* FeB-type TiSi: r2SCAN+D4 ΔHf -0.82 eV/atom; vs measured: formation enthalpy -39.2 kcal/mol (298 K)
* B2 RuZr: AM05 a 3.229 angstrom; vs measured: a = 3.25 Å (CsCl type)
* ZrSnS3 [Pnma]: r2SCAN cohesive energy (Ec) 4.85 eV/atom
* BiCu3S3 [P212121]: revPBE a 6.811 angstrom, b 8.229 angstrom, lattice parameter c 10.459 angstrom; vs measured: a = 6.716, b = 7.723, c = 10.395 Å (diffraction, on the paper's own axes)
* olivine FeLiPO₄: vdW-DF-cx ΔHf -2.00 eV/atom; vs measured: formation enthalpy -1616 kJ/mol (triphylite, 298 K)
* titanite-type CaSi₂O₅: r2SCAN+D4 ΔHf -3.17 eV/atom; vs measured: CaSi2O5 (P-1): formation enthalpy -2483 kJ/mol (by high-temperature oxide melt calorimetry)
* YbAs [Fm3̄m, No. 225]: RPBE shear modulus (isotropic average) 26.0 GPa, isotropic modulus of elasticity E 66.9 GPa, ν_iso 0.286, C11 125 GPa, C12 15.7 GPa, C13 15.7 GPa; vs measured: C11 250.5 GPa (NaCl structure, single crystal, Brillouin scattering), C12 147.8 GPa (NaCl structure, single crystal, Brillouin scattering)
* Co₃LuB₂ [P6/mmm, No. 191]: PBE+D3 a 4.908 angstrom, lattice parameter c 2.978 angstrom; vs measured: a = 4.959, c = 3.035 Å (298 K)
* C15 Mo₂Zr [Fd3̄m, No. 227]: r2SCAN ΔHf -0.13 eV/atom; vs measured: formation enthalpy -17.4 kJ/mol (powder, high-temperature direct synthesis calorimetry)
* Al₂Fe₃Si₃O₁₂ [Ia3̄d, No. 230]: HSE06 calculated bandgap energy 3.89 eV
* orthorhombic WTe₂: MS2 (remark: without LO-TO splitting) highest Γ-point phonon frequency 245 cm^-1
* pyrite CoS₂: PBEsol net magnetization 0.30 Bohr magnetons per atom; vs measured: saturation moment per atom 0.28 μB (bulk, printed per Co atom)
* wolframite TaInO₄ [P2/c, No. 13], on the r2SCAN structure: HSE06 calculated bandgap energy 5.29 eV
* rutile-type OsO₂: HSE06+D3 a 4.476 angstrom, lattice parameter c 3.162 angstrom; vs measured: a = 4.51, c = 3.19 Å (tetragonal)
* Zn4Si2O7(OH)2·H2O [Imm2]: LDA volume per atom 11.0 Å³ per atom; vs measured: volume 11.48 Å³/atom (diffraction)
* CoP₂ [P2₁/c, No. 14]: vdW-DF-cx calculated bandgap energy 0.49 eV; vs measured: band gap 0.34 eV (powder, temperature dependence of resistivity)
* Mn₂O₃ [Pbca, No. 61]: r2SCAN a 9.435 angstrom, b 9.433 angstrom, lattice parameter c 9.419 angstrom; vs measured: a = 9.408, b = 9.449, c = 9.374 Å (2 K, neutron powder diffraction, on the paper's own axes)
* orthorhombic As₂O₅: PET-OMat (a learned potential that was trained on PBE), at its own relaxed structure and not DFT's volume per atom 12.9 Å³ per atom; vs measured: volume 12.07 Å³/atom (diffraction)
* ScGdS₃ [Pnma, No. 62]: r2SCANh volume per atom 21.6 Å³ per atom; vs measured: volume 21.24 Å³/atom (diffraction)
* Sn₃Hf₅ [P6₃/mcm, No. 193]: LDA volume per atom 20.7 Å³ per atom; vs measured: volume 22.19 Å³/atom (diffraction)
* D022 Al₃V: vdW-DF-cx net magnetization 0.00 Bohr magnetons per atom
* zircon VTbO₄: RPBE volume per atom 14.2 Å³ per atom; vs measured: volume 13.58 Å³/atom (diffraction)
* zinc-blende InP: MS2 volume per atom 25.7 Å³ per atom; vs measured: volume 25.27 Å³/atom (diffraction)
* wurtzite CuH: r2SCAN shear modulus (isotropic average) 36.6 GPa, isotropic modulus of elasticity E 99.7 GPa, ν_iso 0.360, C11 167 GPa, C12 94.8 GPa, C13 94.4 GPa
* CaF2 [Fm-3m]: r2SCAN0 highest phonon frequency as q → 0 including the nonanalytic term 487 cm^-1, long-wavelength LO phonon frequency ωLO 487 cm^-1; vs measured: zone-centre LO phonon 482 cm⁻¹ (cubic, 298 K)
* berthierite (FeSb₂S₄): revPBE (remark: it relaxed far from the starting structure) longitudinal sound velocity 2.09 km/s, S-wave velocity VS 1.60 km/s, Debye temperature 166 K; vs measured: Debye temperature 247 K (orthorhombic berthierite, ceramic, calorimetric, heat capacity below 6 K)
* tetragonal Pb₂CsBr₅: revPBE+D3 volume per atom 34.3 Å³ per atom
* spinel Co₂ZnO₄: r2SCAN+D4 volume per atom 9.3 Å³ per atom
* Hg₂SO₄ [P2/c, No. 13], on the r2SCAN+rVV10 structure: RPA cohesive energy (Ec) 2.93 eV/atom
* Cd₂SiO₄ [Fddd, No. 70]: RPBE bulk modulus B0 92 GPa; vs measured: bulk modulus 119.5 GPa (thenardite structure, high-pressure structure refinement)
* Ga₃Pr₃Ge₂O₁₀S₃ [P6̄2c, No. 190]: r2SCAN a 10.102 angstrom, lattice parameter c 7.416 angstrom
* C14 Mn₂Hf: HSE06+D3 a 5.283 angstrom, lattice parameter c 8.470 angstrom; vs measured: a = 5.007, c = 8.237 Å (MgZn2 type (C14))